Simulation summary

At the OFR2 level, W2Si3C5 (R3m, #160) shows a cell volume per atom of 11.3 Å³ per atom. At the r2SCAN+D3(BJ) level, Cs2GeF2Cl4 (I4/mmm) (at 4 GPa) shows a cell volume per atom of 23.1 Å³ per atom. At the DFT-HSE06 level, CuBiO4 (Cmmm, #65) (+0.5% biaxial strain in the (001) plane) shows a cell volume per atom of 11.5 Å³ per atom. According to DFT-PBEsol, Rh5Ag2 (I4/mmm, #139) has a cell volume per atom of 14.4 Å³ per atom. At the DFT (LDA) level, AuNi5 (P4/mmm, #123) shows a cell volume per atom of 11.3 Å³ per atom. According to SOGGA, Ru6Nb4YLa (I4/mmm, #139) has a cell volume per atom of 17.0 Å³ per atom. According to DFT-r2SCAN, InAl4P4Sb (R3m) (-1.5% uniaxial strain along [11-20]) has a cell volume per atom of 23.0 Å³ per atom. At the SCAN level, MgHf3C4 (Pm-3m) shows a cell volume per atom of 12.2 Å³ per atom. At the DFT-r2SCAN level, Al2In2NSb3 (Pmm2, #25) shows a cell volume per atom of 25.8 Å³ per atom. According to DFT-PBEsol, Pt3Ti2 (C2/m, #12) has a cell volume per atom of 15.1 Å³ per atom. In experiments on SnSe2 (P-3m1), the volume is 25.64 Å³/atom (diffraction). At the DFT (LDA) level, SnSe2 (P63/mmc) shows a cell volume per atom of 24.4 Å³ per atom. According to DFT-HSE06, SnGeSi4 (P3m1, #156) has a cell volume per atom of 22.8 Å³ per atom. Measurements on unstrained Sn (I41/amd) find a volume of 27.05 Å³/atom (diffraction). At the LDA+SOC level, β-Sn (I41/amd) (-0.5% uniaxial strain along [001]) shows a cell volume per atom of 26.1 Å³ per atom. According to DFT-r2SCAN, ordered Ge2.5Si1.5C3 (Cm, #8) has a cell volume per atom of 12.8 Å³ per atom. According to DFT (LDA), NbW2 (Cmcm, #63) (-2.4% biaxial strain in the (100) plane) has a cell volume per atom of 15.5 Å³ per atom. According to DFT-PBEsol, Ca2CdTe3 (P-3m1) has a cell volume per atom of 29.9 Å³ per atom.